{"formula": "cubic potassium antimonide", "measured": "volume 38.29 Å³/atom (diffraction)", "xc": "r2SCAN+rVV10", "cell volume per atom [Å³/atom]": 36.8}
{"formula": "Pt2Te3", "sg": "R-3m, #166", "measured": "volume 23.54 Å³/atom (diffraction)", "xc": "rev-vdW-DF2", "cell volume per atom [Å³/atom]": 24.2}
{"formula": "Rb3TaS4", "sg": "Pnma, #62", "xc": "r2SCAN+rVV10", "cell volume per atom [Å³/atom]": 31.5}
{"formula": "CsGaOBr2", "sg": "P-4, #81", "xc": "DFT (r2SCAN)", "cell volume per atom [Å³/atom]": 33.0}
{"formula": "Ga2TeSe2", "sg": "Cc", "measured": "Ga2TeSe2 (I41md): volume 28.26 Å³/atom (diffraction)", "xc": "DFT (r2SCAN)", "cell volume per atom [Å³/atom]": 27.8}
{"formula": "rubidium perrhenate (RbReO4)", "sg": "I-42m, #121", "xc": "DFT (r2SCAN)", "cell volume per atom [Å³/atom]": 21.6}
{"formula": "sodium hydride (NaH)", "sg": "P6_3/mmc, #194", "measured": "NaH (Fm-3m): volume 14.53 Å³/atom (diffraction)", "xc": "rev-vdW-DF2", "cell volume per atom [Å³/atom]": 16.5}
{"formula": "Cs2Se3S2", "sg": "P2_12_12_1, #19", "xc": "r2SCAN+rVV10", "cell volume per atom [Å³/atom]": 32.9}